Calculated properties

GGA-PBEsol gives TiCoNiAl5 [I4mm] a computed band gap of 0.00 eV. rev-vdW-DF2 gives the (11-20) surface of BaZnGa [P63/mmc] (10.9 Å film) a computed band gap of 0.00 eV. GGA-PBEsol gives the (001) surface of Co4Ni5 [I4/mmm] (3.5 Å film) a computed band gap of 0.00 eV. HISS predicts that the (001) surface of Ba3SiO [Pnma] (3.7 Å film) has a computed band gap of 0.31 eV. In experiments on bulk Ba3SiO (orthorhombic inverse perovskite, Pnma), the band gap is 0.62 eV (ceramic, 300 K, diffuse reflectance). HSE06 hybrid DFT gives Nb$_2$VCr [C2, No. 5] a computed band gap of 0.00 eV. GW (G₀W₀@r2SCAN) predicts that BiTeSeCl4 [P-1] has a computed band gap of 2.66 eV. AM05 predicts that PbSn$_4$S$_5$(100) surface [I4, No. 79] (18.3 Å thick film) (remark: doubtful: the cells may differ in a second way, such as a distortion that only some of them made, so their differences needn't come from the stated change) has a computed band gap of 1.05 eV. HSE06 hybrid DFT predicts that Ba$_3$Ga$_2$Ge$_2$(010) surface [Immm, No. 71] (7.5 Å thick film) has a computed band gap of 0.00 eV. MS1 predicts that a free-standing 2D crystal of Ge$_2$Sb$_4$STe$_7$ [Pm, No. 6] (1L) has a computed band gap of 0.60 eV. HSE06+D3(BJ) gives Mg2AlGaTe2Se3 [C2/m] a computed band gap of 0.00 eV. r2SCAN meta-GGA gives a free-standing 2D crystal of TaSn$_2$S$_6$ [C2/m, No. 12] (N = 2 layers) a computed band gap of 0.00 eV. r2SCAN meta-GGA predicts that Cd3Se2S [F222] has a computed band gap of 1.15 eV. HISS predicts that CaSb [P6$_3$/mmc, No. 194] has a computed band gap of 0.00 eV. HSE06 hybrid DFT predicts that CaZrO$_3$(11$\bar{2}$0) surface [R3c, No. 161] (8.4 Å thick film) has a computed band gap of 5.12 eV. HISS gives ScO(11$\bar{2}$0) surface [R$\bar{3}$m, No. 166] (8.2 Å thick film) a computed band gap of 0.00 eV. HSE06 hybrid DFT predicts that Ca$_8$Mg$_2$In(010) surface [Imm2, No. 44] (8.8 Å thick film) has a computed band gap of 0.00 eV. HSEsol gives Ru$_2$Ta$_2$C$_3$ [P$\bar{1}$, No. 2] a computed band gap of 0.00 eV. DFT-LDA predicts that YCuIn [P$\bar{6}$2m, No. 189] has a computed band gap of 0.00 eV. GGA-PBEsol gives AgGaS$_2$(010) surface [Pna2$_1$, No. 33] (4.0 Å thick film) a computed band gap of 2.49 eV. Experimentally, AgGaS2 (Pna21) has a band gap of 2.7 eV (nanostructure, 295 K, optical absorption). HSE06 hybrid DFT gives the (001) surface of Nb6Mo5Mn [Immm] (20.2 Å film) a computed band gap of 0.00 eV. r2SCAN meta-GGA predicts that Zr$_2$TiSe$_6$ [P$\bar{3}$1m, No. 162] has a computed band gap of 0.29 eV. GGA-PBEsol predicts that the (100) surface of HfCu2Si2 [I4/mmm] (5.5 Å film) has a computed band gap of 0.00 eV. HSE06+D3(BJ) gives TiCl$_2$I [Cmcm, No. 63] (remark: doubtful: the cell's symmetry or starting geometry may have kept it from a lower structure) a computed band gap of 0.00 eV. HSE06 hybrid DFT gives Zr$_3$PtPd$_2$Al$_3$(10$\bar{1}$0) surface [P$\bar{6}$2m, No. 189] (11.9 Å thick film) a computed band gap of 0.00 eV.